DFT results

Formula; Symmetry; System; measured; Method; Remark; Result
CdInSbSe; R3m, No. 160; mobile electrons; -; r²SCAN + spin-orbit coupling; The undoped crystal's own electrons and holes change the coefficient by 10 μV/K or more up to 10¹⁸ per cm³ at 300 K, up to 10¹⁹ at 600 K and up to 10¹⁹ at 900 K, and the second set's often at heavier doping and lower temperature too. Those values hang on the gap, and on giving electrons and holes the same relaxation time. r2SCAN usually makes a gap too narrow. HSE06 gives these bands a gap of 0.18 eV; highest power factor over relaxation time (with a coefficient of at least 100 microvolt per K, 900 K) 5.0 ×10¹⁰ W/(m K² s)
columbite-type SnO₂; -; -; SnO2 (P42/mnm): volume 11.92 Å³/atom (diffraction); DFT (r2SCAN); -; volume 11.9 Å³/atom
intermetallic YPt₅Al₂; I4/mmm, No. 139; -; -; DFT (r2SCAN); without LO-TO splitting; highest zone-center phonon 353 cm-1
alpha-VO(SO₄); -; absolute temperature 600 K; -; r²SCAN+U+rVV10; -; "median speed (heat carriers along the worst direction) 2.2 km/s; median lifetime (heat carriers along the worst direction) 2.0 ps"
vanadium molybdenum oxide (V₂Mo₂O₁₁); R3̄m, No. 166; mobile electrons; -; r²SCAN + spin-orbit coupling; The undoped crystal's own electrons and holes change the coefficient by 10 μV/K or more up to 10¹⁹ per cm³ at 900 K, and the second set's often at heavier doping and lower temperature too. Those values hang on the gap, and on giving electrons and holes the same relaxation time. r2SCAN usually makes a gap too narrow. HSE06 gives these bands a gap of 1.74 eV; highest power factor over relaxation time (with a coefficient of at least 100 microvolt per K, 300 K) 8.7 ×10¹⁰ W/(m K² s)
zincblende ZnS; F4̄3m, No. 216; mobile electrons; -; HSE06 + spin-orbit coupling; -; Seebeck coefficient at 900 K (doping 1e+20 per cm³) -89 μV/K
strontium samarium aluminum oxide (SrSm₂Al₂O₇); I4/mmm, No. 139; mobile electrons; -; r²SCAN + spin-orbit coupling; -; "Seebeck coefficient at 600 K (doping 1e+18 per cm³) -518 μV/K; Seebeck coefficient at 600 K (doping 1e+19 per cm³) -322 μV/K; Seebeck coefficient at 600 K (doping 1e+20 per cm³) -143 μV/K; Seebeck coefficient at 600 K (doping 1e+21 per cm³) -38 μV/K"
Tb3OsO7; Cmcm; -; -; r²SCAN and PBEsol+U; has imaginary modes; "electronic permittivity 5.93; refractive index 2.43; birefringence 0.172; reflectance below the gap 0.175; electronic polarisability 21.1 Å³ per formula unit; highest polar longitudinal frequency 769 cm-1"